Computed values

HgZnSiSe$_4$ (space group I-4, no. 82)
functional: PBE
calculated direct gap E$_g$,dir: 1.290 eV

InAlO3 (space group R-3c)
functional: PBE+D3(BJ)
calculated direct gap E$_g$,dir: 2.037 eV

Ba2ZrSnO6 (space group Fm-3m), at 6 GPa
functional: HSE06
calculated direct gap E$_g$,dir: 6.323 eV
experiment: BaZr0.5Sn0.5O3 (alloy, Pm-3m) at ambient pressure: band gap 4.2 eV (UV-vis diffuse reflectance at room temperature)

ordered Cd$_{0.75}$Zn$_{0.25}$Se (space group P2$_1$, no. 4), uniaxially strained by +0.5% along [001]
functional: r²SCAN
calculated direct gap E$_g$,dir: 1.228 eV

T-phase AgNbO$_3$
functional: HSE06@PBE
calculated direct gap E$_g$,dir: 2.795 eV
experiment: AgNbO3 (Pbcm): optical gap 2.8 eV (roughly, at an unstated temperature, by optical absorption, on a polycrystal)

CdZnO2 (space group P3m1), +2.25% biaxial strain in the (0001) plane, other dimensions held
functional: PW91
remark: doubtful: the gap is so narrow that the bands may be crossed or inverted
calculated direct gap E$_g$,dir: 0.069 eV

RbNaPb$_2$Br$_6$ (space group P4/mmm, no. 123), same cell size and shape as RbNaPb$_2$Cl$_6$
functional: HSEsol
calculated direct gap E$_g$,dir: 0.885 eV

Ag$_6$Cl$_5$I (space group Cmmm, no. 65)
functional: HSE06@PBE
calculated direct gap E$_g$,dir: 3.914 eV

Hf$_2$ZrSi$_3$N$_8$ (space group P1, no. 1), (010)-plane biaxial strain: +2%
functional: HSE06@PBE
calculated direct gap E$_g$,dir: 3.952 eV

cubic Ba$_2$BiSbO$_6$, (001)-plane biaxial strain: +2.4%
functional: revPBE
calculated direct gap E$_g$,dir: 2.862 eV

perovskite CdTiO$_3$ (space group Pnma, no. 62)
functional: LDA
calculated direct gap E$_g$,dir: 2.166 eV
experiment: band gap 2.8 eV (powder, diffuse reflectance)

zinc-blende AlN
functional: GW (G0W0@PBE)
calculated direct gap E$_g$,dir: 5.423 eV
experiment: AlN (F-43m): smallest direct gap 5.93 eV (film, spectroscopic ellipsometry)

GeSi$_2$N$_4$ (space group P2$_1$/m, no. 11), +2% biaxial (001) strain at constant perpendicular cell length
functional: vdW-DF
calculated direct gap E$_g$,dir: 3.899 eV

KLiTa$_2$O$_6$ (space group C2, no. 5), (010)-plane biaxial strain: +1%
functional: LDA
calculated direct gap E$_g$,dir: 4.247 eV

CdSe$_2$O$_5$ (space group C2/c, no. 15)
functional: HSE06@PBE
calculated direct gap E$_g$,dir: 4.705 eV

SnO$_2$ (space group P4$_2$/nmc, no. 137)
functional: r2SCAN0
calculated direct gap E$_g$,dir: 3.841 eV
experiment: SnO2 (P42/mnm): band gap 3.5 eV (n-type electrode)

ordered ZnS$_{0.5}$Se$_{0.5}$ (space group P3m1, no. 156)
functional: LAK
calculated direct gap E$_g$,dir: 2.606 eV

β-MoSi$_2$
functional: PBE
remark: doubtful: the gap is so narrow that the bands may be crossed or inverted
calculated direct gap E$_g$,dir: 0.536 eV

tetragonal SrTiO$_3$, (001)-plane biaxial strain: -2%
functional: GLLB-SC
calculated direct gap E$_g$,dir: 4.089 eV
experiment: unstrained SrTiO3 (perovskite, I4/mcm): band gap 3.26 eV (single crystal, 3 K, optical absorption)

ScPb$_2$SbO$_6$ (space group Fm-3m, no. 225)
functional: TPSS
calculated direct gap E$_g$,dir: 2.767 eV

CsLiSnN$_2$ (space group P-4m2, no. 115)
functional: PBE0@PBE
calculated direct gap E$_g$,dir: 2.513 eV

NaCsClI (space group P4/mmm, no. 123)
functional: LDA+U
calculated direct gap E$_g$,dir: 3.160 eV

Li$_2$NbAsO$_6$ (space group R3, no. 146)
functional: HSE06@PBE
calculated direct gap E$_g$,dir: 4.865 eV

SiO$_2$ (space group P6$_3$22, no. 182), (10-10)-plane biaxial strain: +2.4%
functional: LDA
calculated direct gap E$_g$,dir: 6.323 eV
experiment: unstrained SiO2 (P42/mnm): optical gap 8.75 eV (single crystal, 290 K, optical absorption threshold)

Tl$_2$Al$_2$SSe$_3$ (space group P3m1, no. 156), -2.4% [1-100] uniaxial strain, lateral dimensions fixed
functional: PBE+D3(BJ)
calculated direct gap E$_g$,dir: 0.702 eV

ordered HfS$_{1.75}$Se$_{0.25}$ (space group P3m1, no. 156), (0001)-plane biaxial strain: -2.25%
functional: GW (G0W0@PBE)
calculated direct gap E$_g$,dir: 1.407 eV

In$_2$AlP$_2$As (space group P3m1, no. 156)
functional: GW (G0W0@PBE)
calculated direct gap E$_g$,dir: 0.899 eV

SiGe (space group P3m1)
functional: PBEsol
calculated direct gap E$_g$,dir: 0.770 eV

double perovskite Ba2MgWO6 (space group Fm-3m), -1.5% uniaxial strain along [001]
functional: PBE0@PBE
calculated direct gap E$_g$,dir: 5.351 eV

cubic GaAs
functional: GW (G0W0@PBE)
calculated direct gap E$_g$,dir: 0.961 eV
experiment: band gap 1.43 eV (sphalerite, at Γ)

c-BAs
functional: HSE03
calculated direct gap E$_g$,dir: 3.904 eV
experiment: smallest direct gap 4.12 eV (298 K, ellipsometry)

TiO$_2$ (space group P3$_2$21, no. 154)
functional: HSE06
calculated direct gap E$_g$,dir: 5.135 eV
experiment: TiO2 (anatase, I41/amd): smallest direct gap 3.5 eV